Computed values

## Ru6GeSi2 in #189
rVV10 results
volume: 14.2 Å³ per atom

## CClF3 in #36, at 6 GPa
r²SCAN+D3(BJ) results
volume: 12.0 Å³ per atom

## ordered Cd0.75Zn0.25Te in #38, -3% axial strain in the [100] direction
PET-OMat-S+D3(BJ) (machine-learned potential) results
volume: 32.6 Å³ per atom

## ordered Mg0.75Zn0.25O in #187, at 6 GPa
GGA-PBEsol results
volume: 10.7 Å³ per atom

## Pt5SnSi in #123
vdW-DF results
volume: 17.1 Å³ per atom

## BeTe in #164
r²SCAN+D3(BJ) results
volume: 23.4 Å³ per atom

## Al2Se2Te in #109, at 8 GPa
r²SCAN results
volume: 23.7 Å³ per atom

## CaTe in P63/mmc
r²SCAN results
volume: 32.8 Å³ per atom
expt.: CaTe (Fm-3m): volume = 31.93 Å³/atom (diffraction)